First-principles data

Compound; Symmetry; Functional; Remark; Volume per atom [Å³ per atom]; observed
orthorhombic LaCuP; Cmcm; r2SCAN meta-GGA; -; 20.0; -
cubic ScRhPtZn; F-43m; r2SCAN meta-GGA; -; 15.3; -
orthorhombic Zr4TiC4N; Imm2; r2SCAN meta-GGA; -; 12.4; -
orthorhombic Cs2LiAgBr2Cl2; Pmm2; HSE06 hybrid DFT; -; 33.3; -
orthorhombic Cu4In4SeS7; Imm2; r2SCAN meta-GGA; -; 21.6; -
TiSe2S; P21/m; HSE06+D3; -; 20.5; -
trigonal Mg4TaNbO9; P3c1; GGA-PBEsol; -; 10.7; -
Li3Sb; Immm; PBEsol+D3(BJ); -; 16.0; Li3Sb (Fm-3m): volume 17.64 Å³/atom (diffraction)
Sc2TaBC; C2; r2SCAN+D3(BJ)-ATM; -; 15.3; -
tetragonal SrCoSi; P4/nmm; SevenNet-0 (machine-learned potential); doubtful: it relaxed to a cell whose proportions differ from the given one's by over 8%; 21.9; -
FeNi6; R-3; r2SCAN meta-GGA; -; 10.7; -
triclinic Ca3MgHg4As4; P1; HSE06 hybrid DFT; -; 25.5; -
orthorhombic InAl3SbAs3; Pmm2; mBEEF; -; 25.7; -
tetragonal HfZr2SnO8; P-42m; r2SCAN meta-GGA; -; 11.2; -
tetragonal Mg2SeTe; I-42d; MACE-MPA-0 (machine-learned potential); -; 30.3; -
scheelite-type neodymium arsenate; -; GGA-PBEsol; -; 12.4; -
orthorhombic UPO4Cl; Cmcm; SevenNet-l3i5 (machine-learned potential); -; 15.7; -
Sc3Sn2Si3; P-62m; r2SCAN meta-GGA; -; 20.1; -
tetragonal ScHfIr2; P4/mmm; r2SCAN meta-GGA; -; 17.1; -
HfNi2Ru4Zn; Amm2; HSE06 hybrid DFT; -; 13.6; -
rocksalt mercury telluride; -; r2SCAN meta-GGA; -; 28.2; HgTe (F-43m): volume 33.50 Å³/atom (diffraction)
orthorhombic CsAu2P; Cmcm; GGA-PBEsol; -; 30.7; -
monoclinic PdCu2Au2; C2/m; PET-OMAD-S (machine-learned potential); -; 14.3; -
rhombohedral tricopper antimonide (Cu3Sb); R-3m; GGA-PBEsol; -; 14.2; -
monoclinic Al5GaS6; Cm; PET-OMAD-S+D3(BJ) (machine-learned potential); -; 20.3; -
monoclinic BaCu2InSeS3; Cm; N12; -; 22.4; -
tetragonal SbVO4; I4_1/a; r2SCAN meta-GGA; -; 12.0; -
cubic MoPd12; Im-3; GGA-PBEsol; -; 15.1; -
tetragonal Ta2Pt; I4/mmm; GGA-PBEsol; -; 16.6; -
monoclinic NiIr2Si2; C2/m; HISS; -; 13.1; -
monoclinic CrPS3Te; C2/m; r2SCAN+rVV10; -; 23.4; -
4H-silver iodide; -; PET-OMat-S+D3(BJ) (machine-learned potential); -; 31.2; AgI (P6mm): volume 34.45 Å³/atom (diffraction)